Computed values

When Be₂CaGe₂ in P4/nmm is calculated with DFT-LDA, the mean atomic volume is 15 Å^3/atom. Measurements on it find a volume of 16.03 Å³/atom (diffraction).

When Pb2SnTiO6 in Fm-3m (-2.25% biaxial strain in the (001) plane, other dimensions held) is calculated with PBEsol+U, the harmonic mean of the directional hole effective masses is 0.473 m₀, the strain energy per atom is 18.05 meV per atom and the mean in-plane stress σ∥ (positive = tensile) is -10.71 GPa.

We ran HSE06@PBE on NbKSe₂ in P6₃/mmc and found that its calculated energy band gap is 1.0 eV.

We ran PET-OMat-S (machine-learned potential) on ordered InTe₀.₅S₀.₅ in Ima2 (+2.25% [100]/[010] shear strain) and found that its strain energy per atom is -0.302 meV per atom and its shear stress is 0.185 GPa.

We ran GGA-PBEsol on Nb₄HfC₂N₃ in R3m (biaxial ε∥ = -1.6%, (0001) plane) and found that its a-axis lattice constant is 3.083 Å, its lattice constant c is 39.04 Å, its crystal density is 9.553 g/cm³, its avg. NN distance rNN is 2.187 Å, its minimum first-shell distance around N is 2.177 Å and its maximum first-shell bond length around nitrogen is 2.243 Å.

We ran GGA-PBE on AgCo₃Ta₂ in R3̄m and found that its mean density of states in a window of roughly ±0.2 eV centred on EF is 1.279 states/eV per atom.

When cubic NbSrO₃ (biaxial ε∥ = -2.25%, (110) plane) is calculated with SevenNet-l3i5 (machine-learned potential), the strain energy per atom is 11.95 meV per atom and the mean in-plane stress σ∥ (positive = tensile) is -6.442 GPa.

We ran MACE-MPA-0 (machine-learned potential) on ordered PbGe₂.₅Si₂.₅ in Pm and found that its bulk elastic modulus is 62 GPa.